## SrMg2InZn (space group I4mm)
PBEsol results
c33: 60.09 GPa
c44: 27.48 GPa
ħω_p (directional average): 5.974 eV
free-carrier plasma energy in the ab plane: 6.045 eV
c-axis Drude plasma frequency: 5.830 eV
product of resistivity and electron mean free path, averaged over directions: 10.73 10⁻¹⁶ Ω m²

## ZrSn3Te5Se3 (space group P1)
rVV10 results
K0: 31 GPa

## ZnAlSbTe (space group R3m)
PET-OMat-S (machine-learned potential) results
c44: 23.11 GPa
Poisson's ratio νH in the Hill approximation: 0.264
aggregate compressional wave velocity VP: 4.099 km s⁻¹
aggregate shear-wave velocity VS: 2.321 km s⁻¹
Debye temperature (elastic): 247.6 K

## VGe (space group P2_13), on the lattice of RuGe
r²SCAN results
density of states N(E) averaged over approximately EF ± 0.2 eV: 0.487 states/eV per atom

## zinc-blende InP, +3.6% shear strain between [110] and [001]
GFN1-xTB (tight binding) results
E_strain: 3.569 meV atom⁻¹
shearing stress (τ): 1.205 GPa

## rock-salt BaO (space group Fm-3m)
HSE06 results
theoretical bandgap energy: 3.2 eV
lab value: band gap 4.0 eV (rocksalt)

## VNi2Si3 (space group P-4m2)
PBEsol results
remark: without LO-TO splitting
highest Γ-point phonon frequency: 379 1/cm

## seifertite (SiO2)
PBEsol results
theoretical bandgap energy: 5.6 eV
lab value: SiO2 (amorphous, fused silica): band gap 8.9 eV

## Ba2HfSe4 (space group I4/mmm)
PET-OMAD-S+D3(BJ) (machine-learned potential) results
K0: 57 GPa

## ordered Hf0.5Ti0.5As0.5P0.5 (space group P-6m2)
PBEsol results
density of states N(E) averaged over approximately EF ± 0.2 eV: 0.295 states/eV per atom
GH: 87.88 GPa
isotropic Young's modulus in the Voigt–Reuss–Hill (VRH) scheme: 218.7 GPa
c11: 219.8 GPa
c12: 92.21 GPa
c13: 104.5 GPa

## Cd3PbS4 (space group Pm-3m)
MACE-MPA-0 (machine-learned potential) results
heat of formation: -0.5 eV/atom

## TaRu3Al2 (space group Cmmm)
PBEsol results
K0: 242 GPa

## W4Nb7Mo (space group I4/mmm)
SevenNet-l3i5 (machine-learned potential) results
lowest zone-centre optic mode frequency (negative when imaginary): 69.75 1/cm

## MgZrIrAl (space group F-43m)
PET-OMat-S (machine-learned potential) results
aggregate compressional wave velocity VP: 5.130 km s⁻¹
aggregate shear-wave velocity VS: 2.683 km s⁻¹
Debye temperature (elastic): 349.1 K

## Ta3WCo2 (space group Fmm2)
HSE06 results
Debye temperature (elastic): 345.3 K

## zinc-blende LuN
PET-MAD-S 1.6 (machine-learned potential) results
remark: without LO-TO splitting
highest Γ-point phonon frequency: 479 1/cm
lab value: LuN (Fm-3m): highest zone-centre phonon 273 cm⁻¹ (film, far-infrared FTIR)